First-principles data

When Hg4S3Se (P3m1) is calculated with SevenNet-l3i5 (machine-learned potential), the shear modulus (Hill average) is 12.84 GPa, the Young's modulus (Hill average) is 35.30 GPa, the elastic constant C11 is 64.79 GPa, the elastic constant C12 is 41.14 GPa, the elastic constant C13 is 33.94 GPa and the elastic constant C33 is 73.52 GPa.
We ran rev-vdW-DF2 on Ga2Se3 (Pnma) (on the lattice of Sb2Se3) (remark: doubtful) and found that its refractive index at 193 nm is 1.736 and its extinction coefficient at 193 nm is 2.038. When unstrained Ga2Se3 (F-43m) is measured, the refractive index is 2.7 (Wemple-DiDomenico fit to the index from reflectance below the gap).
We ran DFT-HSE06 on CdMnSi (P4/nmm) and found that its volume is 18.6 Å³/atom.
We ran rigid-ion Morse (force field) on TiO2(B) (No. 12) (-1% uniaxial strain along [100]) (remark: doubtful: it relaxed to a cell whose proportions differ from the given one's by over 8%) and found that its energy relative to the unstrained cell is 0.212 meV/atom and its uniaxial stress, positive in tension is -0.434 GPa.
We ran DFT (LDA) on BaIn6Sn2 (No. 123) and found that its volume is 27.7 Å³/atom.
We ran DFT-r2SCAN on HfGe2Si3N8 (No. 9) and found that its mean electron mass is 0.42 m_e.
We ran DFT-PBEsol on GdSn (No. 221) and found that its energy of formation is -0.67 eV/atom.
We ran DFT-PBEsol on Co5Ir (P4/mmm) and found that its density of states within about 0.2 eV of the Fermi level is 1.336 states/eV per atom, its spin polarisation near the Fermi level is -37.44 %, its largest spin moment on one atom is 1.655 μB and its orbital moment of the most magnetic element is 0.063 μB.
We ran r2SCAN+rVV10 on ReWCr10 (No. 2) (+1% biaxial strain in the (001) plane) and found that its density of states within about 0.4 eV of the Fermi level is 0.761 states/eV per atom, its energy relative to the unstrained cell is 3.936 meV/atom and its mean in-plane stress, positive in tension is 5.234 GPa.
When TaCr8 (No. 139) (+1.12% shear strain between [100] and [001]) is calculated with v2-sregTM, the calculated band gap is 0.00 eV.
We ran HSE12s on VPtGa (No. 63) (-3% uniaxial strain along [010]) and found that its net moment is 0.00 μB/atom.
When NbMoCo3Al3 (No. 25) is calculated with DFT-r2SCAN, the lattice constant a is 2.899 Å, the lattice constant b is 4.370 Å, the lattice constant c is 8.640 Å, the density is 6.776 g/cm³ and the mean distance to the nearest neighbour is 2.509 Å.
When ZnTe (No. 136) (+4.5% shear strain between [110] and [001]) is calculated with DFT-r2SCAN, the median energy of the optical transitions is 4.719 eV, the energy relative to the unstrained cell is 3.626 meV/atom and the shear stress is 0.873 GPa.
When ZrCo2Al (P4/mmm) (P4/mmm order with 67% unlike pairs) is calculated with DFT-r2SCAN, the net moment is 0.28 μB/atom. When ZrCo2Al (L2_1, Fm-3m) is measured, the saturation moment per atom is 0.15 μB.
We ran DFT-r2SCAN on ScPb2TaO6 (No. 124) and found that its mean electron mass is 0.30 m_e.
We ran r2SCAN+rVV10 on In2B2N3As (No. 156) and found that its density of states within about 0.2 eV of the Fermi level is 0.192 states/eV per atom.